DFT results

Crystal, Space group, Functional, Calculated band gap [eV], measured
Ni₂SeY₂, "R3̄m, #166", r²SCAN, 0.00, -
LiBeAs, P4/nmm, HSE, 1.56, -
CaCdSe₄Zn₂, "I4̄, #82", HSE, 2.40, -
NiO₁₂P₃Ti₂, "R3̄c, #167", r2SCAN+U, 0.27, -
In6WO12, R-3, G0W0 with spin-orbit coupling, 3.85, -
sodium hexafluoroarsenate (NaAsF₆), "R3̄, #148", HSE, 8.31, -
SrGa2N2, R-3m, HSE, 1.77, -
Cu₃NiO₆, "Cmmm, #65", r²SCAN, 0.00, -
SrCa2O3, P-3m1, r2SCAN0, 6.09, -
Cu2ZnGeTe2Se2, C2, HSE, 0.73, -
CuIn₅S₈, "C2, #5", HSE, 1.46, "CuIn5S8 (alloy, Fd-3m): band gap = 1.35 eV (0 K, intrinsic resistivity and Hall effect)"
ordered SrSe₀.₂₅S₀.₇₅, "C2/m, #12", an optimally tuned hybrid with spin-orbit coupling, 4.11, -
Ca3UN4, I4/mmm, HSE, 2.50, -
Cd4TeS3, P-43m, DD-RSH-CAM with spin-orbit coupling, 1.93, -
BSi₃Ti₅, "P6₃/mcm, #193", r²SCAN, 0.00, -
Al₅FeMn₄, "P4/mmm, #123", r²SCAN, 0.00, -
BK₂LiO₃, "C2, #5", HSE06 with spin-orbit coupling, 5.52, -
BiO₃Y, "R3c, #161", HSE, 4.25, "BiO3Y (defective fluorite-type cubic, Fm-3m): smallest direct gap = 3.6 eV (film, spectroscopic ellipsometry and optical transmission)"
Ba3W2O9, R-3c, r2SCANh, 4.84, -
silicon monosulfide (SiS), "Cmc2₁, #36", QSGW, 1.73, -
CsN₂Nb, "Fd3̄m, #227", G0W0 with spin-orbit coupling, 2.67, -
Al₂S₆Zn₃, "C2, #5", r²SCAN, 3.26, -
indium oxyhydroxide (InO(OH)), "Pmn2₁, #31", HSE, 3.53, "optical gap = 3.7 eV (at an unstated temperature, by diffuse reflectance, on a powder)"
Mg2CdTe3, Cc, HSE, 2.64, -